DFT results

crystal & space group & case & functional & remark & result & experimental value \\
\hline
CuZnPb2O6 & R3 & - & DFT (PBE) & - & DOS near E$_{F}$ (about ±0.2 eV) 0.603 states/eV per atom & - \\
Ru$_{2}$LaP$_{2}$ & I4/mmm & in the LaNi$_{2}$P$_{2}$ lattice & DFT (PBEsol) & - & ⟨d$_{NN}$⟩ 2.454 Å; mean distance between the ruthenium site and the 4 closest atoms 2.306 Å & - \\
Mo$_{2}$WZrN$_{4}$ & P$\bar{3}$m1 & (0001) biaxial strain, ε = +2.4% & DFT (PBEsol) & - & computed electronic band gap 0.00 eV & - \\
MoZrN$_{2}$ & C2/m & - & DFT (PBEsol) & doubtful: the average over energy may be far from the value at the Fermi level itself, and can even change the other way & DOS near E$_{F}$ (about ±0.4 eV) 0.397 states/eV per atom & - \\
CdFeSi$_{2}$ & Pmn2$_{1}$ & at 6 gigapascals & DFT (PBE) & - & DOS near E$_{F}$ (about ±0.2 eV) 0.526 states/eV per atom & - \\
NbSrO$_{2}$Se & P4/mmm & in the SrNbO$_{2}$S lattice & rSCAN & - & DOS near E$_{F}$ (about ±0.2 eV) 0.256 states/eV per atom & - \\
GeSb2Te4 & I-4m2 & - & MACE-MPA-0 (machine-learned potential) & - & average volume per atom 32.1 Å^3/atom & - \\
Pb$_{4}$SSe$_{3}$ & P4/mmm & - & DFT (PBEsol) & doubtful: the gap is so narrow that the bands may be crossed or inverted & computed electronic band gap 0.06 eV & - \\
TaPO$_{5}$ & C2/c & - & DFT (r2SCAN) & - & computed minimum direct energy gap 4.140 eV & - \\
CSi$_{5}$ & I$\bar{4}$m2 & - & GFN1-xTB (tight binding) & without LO-TO splitting & ω$_{max}$(Γ) 503 cm-1 & - \\
hexagonal Ge$_{2}$Sb$_{2}$Te$_{5}$ & - & - & PBE0@PBE & doubtful: the k-points may have missed a band edge, or a crossing of bands & computed minimum direct energy gap 1.027 eV & optical gap = 0.5 eV (hexagonal) \\
AgP2 & P21/c & - & PW91 & - & lowest q = 0 optical phonon frequency ν$_{opt}$ (minus sign if imaginary) 56.56 cm-1 & - \\
Al$_{3}$Ga$_{2}$Sb$_{5}$ & Cm & (001) biaxial strain, ε = -3% & DFT (PBE) & - & lattice constant a 14.16 Å; b-axis length 4.276 Å; cell length c 10.82 Å; density 4.743 g/cm³; ⟨d$_{NN}$⟩ 2.649 Å; d$_{min}$(Sb–first shell) 2.643 Å & - \\
MoTi & Cmmm & under +3.6% shear between [100] and [010] & DFT (PBE) & - & computed electronic band gap 0.00 eV & - \\
ZnMgO$_{2}$ & P4/mmm & under uniaxial strain of +3% in the [110] direction, other dimensions fixed & DFT (PBEsol) & - & strain energy 6.183 meV per atom; uniaxial stress (+ tensile, − compressive) 6.864 GPa & - \\
Nb$_{3}$VS$_{4}$Se$_{4}$ & P$\bar{3}$m1 & (0001) biaxial strain, ε = -1% & PBE+D3(BJ) & doubtful & largest single-site spin moment (m$_{max}$) 0.574 μ_B & - \\
TiCuAl4 & Cmme & - & DFT (PBE) & - & DOS near E$_{F}$ (about ±0.4 eV) 0.592 states/eV per atom & - \\
B20 CoSi & P213 & +2.4% biaxial strain in the (111) plane & DFT (PBE) & - & average volume per atom 11.2 Å^3/atom & - \\
TaNbMo2Se8 & - & sheet & DFT (PBE) & - & lattice constant a 6.809 Å; b-axis length 11.81 Å; ⟨d$_{NN}$⟩ 2.567 Å; z$_{max}$ − z$_{min}$ of the atomic positions 3.363 Å & - \\
Zr$_{2}$LaKO$_{6}$ & I$\bar{4}$2m & - & DFT (PBEsol) & - & electron effective mass m* 3.17 mₑ & - \\
L12 Pt$_{3}$Mn & - & - & r2SCAN+rVV10 & - & average volume per atom 14.8 Å^3/atom & volume = 14.83 Å³/atom (diffraction) \\
SnC$_{2}$O$_{6}$ & C222 & - & DFT (PBE) & - & directionally averaged hole effective mass (harmonic mean) 2.462 mₑ & - \\
LaLuO3 & P3m1 & +1% uniaxial strain along [0001] & DFT (PBEsol) & - & average volume per atom 14.4 Å^3/atom & - \\
ZnMnSe$_{2}$ & P3m1 & (11$\bar{2}$0) biaxial strain, ε = -1.6% & BLYP & - & magnetic moment 1.25 μ_B/atom & - \\